Within r2SCAN meta-GGA, HgZn₂O₃ in P3m1 is found to have a volume of 13.5 Å³/atom.
Within PBE+D3(BJ), TaMoN₂Cl₂ in P6̄m2 is found to have a volume of 14.1 Å³/atom.
In experiments on Ag2S (P21/c), the volume is 18.95 Å³/atom (diffraction). Ag2S in Cmcm was studied in PW91 (remark: doubtful: it relaxed to a cell whose proportions differ from the given one's by over 8%), where its volume equals 22.5 Å³/atom.
Within DFT (PBEsol), Li2TaNbO6 in P4mm is found to have a volume of 12.4 Å³/atom.
GeHfO₃ in Pm3̄m was studied in r2SCAN meta-GGA, where its volume equals 13.6 Å³/atom.
La₂MnTiO₆ in Fm3̄m was studied in DFT-LDA, where its volume equals 11.0 Å³/atom.
Mg₄ZrN₄ in P4̄3m (+1.5% equibiaxial strain in (001)) was studied in PET-OMAD-S (machine-learned potential), where its volume equals 13.4 Å³/atom.
Within MACE-MPA-0 (machine-learned potential), KLaSnNbO₆ in F4̄3m (at a pressure of 2.5 GPa) is found to have a volume of 13.4 Å³/atom.
ordered RuGe₀.₂₅Si₀.₇₅ in R3 was studied in PET-OMAD-S (machine-learned potential), where its volume equals 13.2 Å³/atom.
Measurements on AgI (F-43m) find a volume of 34.31 Å³/atom (diffraction). Within GFN1-xTB (tight binding), AgI in F-43m (started as I-4m2) is found to have a volume of 36.0 Å³/atom.
Within DFT (PBE), CuGaAsBr in I212121 is found to have a volume of 24.9 Å³/atom.
Within r2SCAN meta-GGA, CuAl₃ in P4/mmm is found to have a volume of 14.6 Å³/atom.
ordered In₀.₅Ga₀.₂₅Al₀.₂₅N in Fmm2 was studied in PET-OMat-S (machine-learned potential), where its volume equals 13.5 Å³/atom.
Within r2SCAN meta-GGA, KAlHf₂O₆ in P4/mmm is found to have a volume of 13.1 Å³/atom.
NbMoGe₂Si₂ in F222 (uniaxial [100] strain of -1.5%) was studied in r2SCAN meta-GGA, where its volume equals 14.8 Å³/atom.
PdPtGeSi in Pm (+0.5% biaxial strain in the (001) plane) was studied in SevenNet-0 (machine-learned potential), where its volume equals 16.1 Å³/atom.
Within r2SCAN meta-GGA, HfZrTiN₃ in C2 is found to have a volume of 11.1 Å³/atom.
Ga2TeSe in P-6m2 was studied in PET-OMat-S+D3(BJ) (machine-learned potential), where its volume equals 27.2 Å³/atom.
rock-salt SrTe in Fm-3m (-1.5% biaxial strain in the (001) plane) was studied in SCAN, where its volume equals 36.7 Å³/atom.
Within r2SCAN meta-GGA, CeMg2Si2-type BaPd₂As₂ is found to have a volume of 22.3 Å³/atom.
Within r2SCAN meta-GGA, GeC₃O₈ in C2 is found to have a volume of 8.8 Å³/atom.
Within PET-OMat-S (machine-learned potential), MgZn3O4 in P3m1 (-1.6% biaxial strain in the (0001) plane) is found to have a volume of 12.1 Å³/atom.
Al₂SbBi in Pm (Pm configuration, 56% heteroatomic pairs) was studied in PET-OMat-S (machine-learned potential), where its volume equals 31.8 Å³/atom.
MgPbPAs in R3m was studied in PET-MAD-S 1.6 (machine-learned potential), where its volume equals 27.9 Å³/atom.